DFT results

Formula, Symmetry, Functional, Volume [Å³/atom], measured
tetragonal zircon BiVO4, I41/amd, r²SCAN, 14, volume = 14.63 Å³/atom (diffraction)